DFT results

PBE+SOC predicts that LiNbO2 (P63/mmc) (at 4.5 GPa) has a hole effective mass (harmonic mean over directions) of 0.663 m_e.
SevenNet-0 (machine-learned potential) predicts that ZnIn4GeN6 (Cm) has a Voigt–Reuss–Hill shear modulus of 53.68 GPa and a VRH-averaged elastic modulus E of 141.0 GPa.
PET-MAD-S 1.6 (machine-learned potential) gives δ-MoN (P6$_{3}$mc, hexagonal) (at 10 GPa) an average volume per atom of 9.7 A^3/atom. As measured, MoN (P63mc) at ambient pressure has a volume of 10.01 Å³/atom (diffraction).
GFN1-xTB (tight binding) predicts that wurtzite GaAs (P63mc) (+0.75% uniaxial strain along [0001]) (remark: without LO-TO splitting) has a highest Γ-point phonon frequency of 215 cm^-1. In experiments on GaAs (P63mc), the highest zone-centre phonon is 267 cm⁻¹ (nanostructure, Raman scattering at room temperature).